How well do first-principles methods describe C16H10O10Zn2 (P-1)?

Volume
- calculated, r²SCAN+rVV10: 9.58 Å³/atom
- measured: 10.15 Å³/atom (296 K, diffraction)